{"compound": "Pb3SnTe4", "space_group": "Pm-3m", "method": "r2SCAN+rVV10", "shear modulus G [GPa]": 28, "elastic modulus [GPa]": 70}
{"compound": "epsilon1-Cu3Ge", "space_group": "Pmmn", "method": "DFT (r2SCAN)", "shear modulus G [GPa]": 52, "elastic modulus [GPa]": 140}
{"compound": "Mo3CrIn17O36", "space_group": "P1, No. 1", "method": "DFT (r2SCAN)", "shear modulus G [GPa]": 56, "elastic modulus [GPa]": 150}
{"compound": "Ni3InN", "space_group": "Pm-3m", "method": "DFT (PBEsol)", "shear modulus G [GPa]": 73, "elastic modulus [GPa]": 196}
{"compound": "Mg3Pd4Si", "space_group": "I4/mmm", "method": "r2SCAN+rVV10", "shear modulus G [GPa]": 34, "elastic modulus [GPa]": 94}
{"compound": "Zr7CuO16", "space_group": "P1, No. 1", "method": "DFT (r2SCAN)", "shear modulus G [GPa]": 88, "elastic modulus [GPa]": 225}
{"compound": "Ga2RuMg", "space_group": "Cmcm, No. 63", "method": "DFT (r2SCAN)", "shear modulus G [GPa]": 48, "elastic modulus [GPa]": 123}
{"compound": "Bi4Zn2Sr3", "space_group": "C2/m, No. 12", "method": "r2SCAN+rVV10", "shear modulus G [GPa]": 20, "elastic modulus [GPa]": 51}
{"compound": "Cs4Na3CaAu8", "space_group": "Pm", "method": "DFT (r2SCAN)", "shear modulus G [GPa]": 10, "elastic modulus [GPa]": 26}
{"compound": "Ag2MgSnTe4", "space_group": "I-4", "method": "DFT (r2SCAN)", "shear modulus G [GPa]": 13, "elastic modulus [GPa]": 35}
{"compound": "Hg4Se3S", "space_group": "P3221", "method": "r2SCAN+rVV10", "shear modulus G [GPa]": 14, "elastic modulus [GPa]": 35}
{"compound": "RhTi5", "space_group": "P4/mmm, No. 123", "method": "DFT (r2SCAN)", "shear modulus G [GPa]": 57, "elastic modulus [GPa]": 149}
{"compound": "SnTiSe3", "space_group": "Pnma, No. 62", "method": "r2SCAN+rVV10", "shear modulus G [GPa]": 18, "elastic modulus [GPa]": 45}
{"compound": "Hg2MgTe3", "space_group": "P3m1, No. 156", "method": "r2SCAN+rVV10", "shear modulus G [GPa]": 13, "elastic modulus [GPa]": 36}
{"compound": "Pd40NbMg8Sb7", "space_group": "I4/mmm, No. 139", "method": "DFT (r2SCAN)", "shear modulus G [GPa]": 49, "elastic modulus [GPa]": 132}
{"compound": "In5CaO8", "space_group": "F-43m, No. 216", "method": "DFT (r2SCAN)", "shear modulus G [GPa]": 41, "elastic modulus [GPa]": 113}
{"compound": "In2MgN2", "space_group": "P63/mmc, No. 194", "method": "DFT (r2SCAN)", "shear modulus G [GPa]": 64, "elastic modulus [GPa]": 163}
{"compound": "Hg4SiSe6", "space_group": "Cc, No. 9", "method": "r2SCAN+rVV10", "shear modulus G [GPa]": 17, "elastic modulus [GPa]": 45}
{"compound": "GdNi", "space_group": "Cmcm", "method": "DFT (r2SCAN)", "shear modulus G [GPa]": 21, "elastic modulus [GPa]": 58}
{"compound": "magnesite (MgCO3)", "space_group": "R-3c", "method": "r2SCAN+U", "shear modulus G [GPa]": 72, "elastic modulus [GPa]": 179, "experiment": "shear modulus = 68 GPa (Voigt-Reuss-Hill average of ultrasonic constants), Young's modulus = 169.7 GPa (magnesite)"}
{"compound": "Zr5Sb3S", "space_group": "P63/mcm, No. 193", "method": "r2SCAN+rVV10", "shear modulus G [GPa]": 61, "elastic modulus [GPa]": 157}
{"compound": "Os2Zr3Mg", "space_group": "P4/mmm, No. 123", "method": "r2SCAN+rVV10", "shear modulus G [GPa]": 80, "elastic modulus [GPa]": 201}
{"compound": "AlCuPd3", "space_group": "Cmcm, No. 63", "method": "DFT (r2SCAN)", "shear modulus G [GPa]": 55, "elastic modulus [GPa]": 150}
{"compound": "SnNiZr half-Heusler", "method": "DFT (r2SCAN)", "shear modulus G [GPa]": 81, "elastic modulus [GPa]": 202, "experiment": "shear modulus = 85 GPa (half-Heusler, isotropic polycrystal, printed as c44, RUS), Young's modulus = 187.7 GPa (half-Heusler, polycrystal, hot-pressed, RUS)"}
{"compound": "A15 PdV3", "method": "DFT (r2SCAN)", "shear modulus G [GPa]": 92, "elastic modulus [GPa]": 235}
{"compound": "MoPt2-type Pt2W", "method": "DFT (PBEsol)", "shear modulus G [GPa]": 157, "elastic modulus [GPa]": 405}
{"compound": "GaNiSm", "space_group": "Pnma, No. 62", "method": "DFT (r2SCAN)", "shear modulus G [GPa]": 24, "elastic modulus [GPa]": 65}
{"compound": "GaCo2Sc", "space_group": "Fm-3m, No. 225", "method": "DFT (r2SCAN)", "shear modulus G [GPa]": 78, "elastic modulus [GPa]": 189}
{"compound": "MnFe3Co4", "space_group": "Im-3m", "method": "DFT (r2SCAN)", "shear modulus G [GPa]": 126, "elastic modulus [GPa]": 314}
{"compound": "Mg7TeBr12", "space_group": "R-3", "method": "r2SCAN+rVV10", "shear modulus G [GPa]": 17, "elastic modulus [GPa]": 42}
{"compound": "Ba5Ru2O9(O2)", "space_group": "C2/c", "method": "DFT (r2SCAN)", "shear modulus G [GPa]": 42, "elastic modulus [GPa]": 110}
{"compound": "NiMnP2", "space_group": "Pmc21, No. 26", "system": "spin-unpolarized", "method": "DFT (r2SCAN)", "shear modulus G [GPa]": 109, "elastic modulus [GPa]": 274}